Compound; Space group; Case; Functional; Remark; Theoretical Eg [eV]; expt.
B20 RuSi; -; biaxially strained by -3% in the (111) plane, cell otherwise fixed; PBE0; doubtful; 1.26; unstrained RuSi (P213): band gap = 0.31 eV (activated resistivity)
KAuSe; Pnma; -; GW (G0W0 from HSE06); -; 3.45; -
monoclinic InSbS3; C2/m; biaxially strained by +1% in the (100) plane, cell otherwise fixed; HSE06+D3(BJ); -; 1.67; -
triclinic AlPS3Se; P1; +0.8% equibiaxial strain in (001); HSE06; -; 3.06; -
ZrMo2CN2; I4mm; -; rMS-RPBEl; -; 0.00; -
tetragonal Ti2TaMo3; P4mm; -; HSEsol; -; 0.00; -
La2FeAlO6; I4/m; +1.5% biaxial strain in the (001) plane; PBEsol+U; not the ground state; 2.12; -
monoclinic SrTiF5; C2/c; -; HSE06; -; 3.26; -
tetragonal Ga4NP2As; P-4m2; -; AM05; -; 0.28; -
rhombohedral CdZnS2; R3m; -; HSE06; -; 2.38; -
tetragonal Y2NiZn; P4/mmm; -; LDA; -; 0.00; -
trigonal MgCd2O3; P-3m1; +0.75% equibiaxial strain in (0001); HSE06; -; 2.00; -